Computed values

formula & space group & method & remark & computed band gap [eV] & measured \\
\hline
CdSb₂O₆ & No. 18 & r2SCAN+rVV10 & - & 0.37 & CdSb2O6 (P-31m): optical gap = 3.48 eV (at an unstated temperature, from a diffuse-reflectance Tauc plot, on a powder) \\
NaNiCoO₄ & No. 10 & HSE06 & - & 1.90 & - \\
Na₆AuSc₅O₁₂ & No. 2 & r2SCAN & - & 1.80 & - \\
PbTi3O8 & P-421m & HSE06 & - & 2.79 & - \\
CuZn₂AlS₄ & No. 62 & HSE06 & - & 3.21 & - \\
LiBa₂TcO₆ & No. 225 & HSE06 & - & 2.29 & - \\
Tl₂SrTa₂O₇ & No. 139 & HSE06 & - & 3.03 & - \\
MnCN₂ & No. 166 & r2SCAN & - & 1.92 & band gap = 3.4 eV (powder, 295 K, N K-edge X-ray emission and absorption) \\
NdRhIn₅ & No. 123 & PBEsol & 4f levels left out & 0.00 & - \\
Li₂BaCaH₆ & No. 121 & HSE06 & - & 2.99 & - \\
marcasite-type RuSb₂ & No. 58 & HSE06 & - & 0.49 & band gap = 0.29 eV (marcasite, single crystal, electrical resistivity) \\
hexagonal Y₂O₂S & - & HSE06 & - & 4.11 & band gap = 4.8 eV \\
Zn₃AsI₃ & No. 36 & HSE06 & - & 2.59 & - \\
TiNF & No. 129 & HSE06 & - & 1.51 & - \\
Rb₃Au₃Sb₂ & No. 166 & HSE06 & - & 1.54 & - \\
2H-SiC & No. 186 & HSE06 & - & 3.15 & band gap = 3.3 eV (2H, 298 K, indirect, approximate) \\
CuNbO₃ & No. 12 & r2SCAN & - & 1.23 & band gap = 2.0 eV (monoclinic) \\
La₂RhCuPb & No. 26 & r2SCAN & - & 0.00 & - \\
InSnF₃ & No. 2 & HSE06 & - & 2.64 & - \\
RbMoO2(AsO4) & Fddd & DD-r2SCANH with spin-orbit coupling & - & 5.89 & - \\
KYTe₂ & No. 166 & HSE06 & - & 1.97 & - \\
Tl₂PtI₆ & No. 14 & HSE06 & - & 1.26 & - \\
omega-phase FeCu₂Al₇ & - & r2SCAN & - & 0.00 & - \\
SrSiF₆ & No. 132 & r2SCAN & - & 8.35 & - \\